Computed values

Within WC, ZrRuTe [F-43m] is found to have an electron effective mass of 0.34 m₀.
VFe3O6 [R3] was studied in DFT (r2SCAN) (remark: not the ground state; doubtful), where its net magnetization equals 1.30 Bohr magnetons per atom.
Sr3VBiO8 [R3m] was studied in HISS (remark: without LO-TO splitting), where its top zone-centre optical mode equals 905 1/cm.
Sc2ZrN2 [Immm] was studied in DFT (PBEsol), where its heat of formation equals -1.66 eV/atom.
WMo3S6Te2 [P3m1] (+2.4% biaxial strain in the (0001) plane, other dimensions held) was studied in M05, where its calculated E_g^dir equals 2.058 eV.
Na2PtI4Br2 [P-1] was studied in rVV10 (remark: doubtful), where its electron effective mass equals 1.49 m₀.
3R-MoS2 [R3m] (at 2 GPa) was studied in GFN1-xTB (tight binding) (remark: doubtful: it relaxed to a cell whose proportions differ from the given one's by over 8%; without LO-TO splitting), where its top zone-centre optical mode equals 410 1/cm. When MoS2 (P63/mmc) at ambient pressure is measured, the highest zone-centre phonon is 470 cm⁻¹ (300 K, infrared reflectivity).
Within DFT (r2SCAN), RhCuTe4 [P2/m] (at 4 GPa) is found to have a length of lattice vector a of 5.173 Å, a cell parameter along the b axis of 3.936 Å, a unit cell dimension c of 6.915 Å, a calculated density of 7.983 g/cm³, an average nearest-neighbor distance of 2.604 Å and a shortest center-to-vertex distance in the Te coordination polyhedron of 2.572 Å.
Within DFT (r2SCAN), Mg2Hg3Se3Te2 [R3m] is found to have a calculated band gap of 0.00 eV.
BeMgZn2S4 [P-42m] (-1.5% biaxial strain in the (100) plane, other dimensions held) was studied in AM05, where its energy difference ΔE with respect to the unstrained lattice equals 5.109 meV/atom and its average in-plane stress (tensile positive) equals -2.568 GPa.
CuMn2InTe4 [I-42m] was studied in MACE-MPA-0+D3(BJ) (machine-learned potential), where its bulk modulus B_0 equals 43 GPa.
Be2HgZnTe4 [Pmm2] was studied in r2SCAN+rVV10, where its heat of formation equals -0.36 eV/atom.
Ba2SrRuO6 [I4/m] was studied in SOGGA11 (remark: not the ground state), where its D(E) averaged from about 0.2 eV below to about 0.2 eV above E_F equals 0.586 states/eV per atom, its spin polarization near the Fermi level equals 96.31 % and its maximum spin magnetic moment on a single atom equals 1.253 Bohr magnetons.
FrAu3S2 [P-3m1] was studied in DFT (PBEsol), where its elastic tensor component C13 equals 9.22 GPa, its elastic tensor component C33 equals 10.74 GPa, its elastic tensor component C44 equals 7.92 GPa, its polycrystalline Poisson's ratio ν (Hill average) equals 0.303, its longitudinal sound speed in the polycrystalline material equals 1.517 km/s and its isotropic aggregate V_S equals 0.806 km/s.
Sc4In2CN [P-3m1] was studied in DFT (r2SCAN), where its D(E) averaged from about 0.2 eV below to about 0.2 eV above E_F equals 0.424 states/eV per atom.
α-ThSi2-type LaGe2 [I41/amd] was studied in MACE-MPA-0 (machine-learned potential), where its wavenumber of the lowest-lying optical phonon at the Brillouin zone centre (negative if imaginary) equals 44.05 1/cm.
Within DFT (r2SCAN), CoPd3 [P4/mmm] (-2% biaxial strain in the (001) plane) is found to have a net magnetization of 0.70 Bohr magnetons per atom. As measured, unstrained CoPd3 (alloy, Fm-3m) has a saturation moment per atom of 0.85 μB (magnetic induction).
Within DFT (r2SCAN), Ga4P3As [P3m1] is found to have a length of lattice vector a of 3.879 Å, a unit cell dimension c of 12.80 Å, a calculated density of 4.447 g/cm³ and an average nearest-neighbor distance of 2.375 Å.
ScYSe3 [P21/m] was studied in DFT (PBEsol) (remark: without LO-TO splitting), where its top zone-centre optical mode equals 290 1/cm.
AuI [C2/m] was studied in rVV10, where its volume per atom equals 35.8 Å3/atom. In experiments on AuI (P42/ncm), the volume is 32.48 Å³/atom (diffraction).
zincblende CdSe (+1.5% uniaxial strain along [110]) was studied in DFT (PBEsol), where its calculated band gap equals 0.44 eV. Experimentally, unstrained CdSe (cubic, F-43m) has a band gap of 1.77 eV (0 K value).
Within hybrid DFT (HSE06), BaMn2Sb2 [I4/mmm] (+1% uniaxial strain along [100]) (remark: not the ground state; doubtful) is found to have an energy difference ΔE with respect to the unstrained lattice of 0.678 meV/atom and an axial stress under uniaxial loading (tensile positive) of 0.730 GPa.
Li2CdSiSe4 [I-4] was studied in rev-vdW-DF2, where its wavenumber of the lowest-lying optical phonon at the Brillouin zone centre (negative if imaginary) equals 52.27 1/cm.
SiO2 [Ibam] (-3.6% biaxial strain in the (010) plane) was studied in PET-OMat-S (machine-learned potential), where its volume per atom equals 13.0 Å3/atom. In the lab, unstrained SiO2 (P3121) shows a volume of 12.56 Å³/atom (diffraction).
Ba2Y2Ag2SeS5 [Cm] was studied in TM, where its electron effective mass equals 0.46 m₀.
SnGe3S2Se2 [R3m] was studied in DFT (LDA), where its volume per atom equals 21.2 Å3/atom.
Within DFT (LDA), Zr2MoC [P-6m2] is found to have a D(E) averaged from about 0.2 eV below to about 0.2 eV above E_F of 1.038 states/eV per atom.
Within r2SCAN+rVV10, Pb2TeCl2 [C2/m] is found to have a volume per atom of 31.8 Å3/atom.
Hf2CoCuGe2 [P3m1] was studied in DFT (r2SCAN), where its length of lattice vector a equals 4.090 Å, its unit cell dimension c equals 6.482 Å, its calculated density equals 11.05 g/cm³ and its average nearest-neighbor distance equals 2.497 Å.
Sc2Zn [Cmcm] was studied in PET-OMat-S (machine-learned potential) (remark: without LO-TO splitting), where its top zone-centre optical mode equals 261 1/cm.
Ag2GeTe3 [Cmc21] (on the lattice of Ag2SiTe3) was studied in hybrid DFT (HSE06), where its calculated band gap equals 0.76 eV. Experiment gives unstrained Ag2GeTe3 (phase not stated) a band gap of 0.25 eV (thermal gap, transport).
K4Cu4SeS3 [Imm2] was studied in PET-MAD-S 1.6 (machine-learned potential), where its G_VRH equals 27.62 GPa, its polycrystalline Young's modulus (Hill) equals 67.94 GPa, its highest zone-center phonon frequency of the computed cell equals 317.1 1/cm, its KCuSe–KCuS mixing energy (P63/mmc endmembers as reference) equals 5.532 meV/atom, its polycrystalline Poisson's ratio ν (Hill average) equals 0.230 and its longitudinal sound speed in the polycrystalline material equals 4.649 km/s.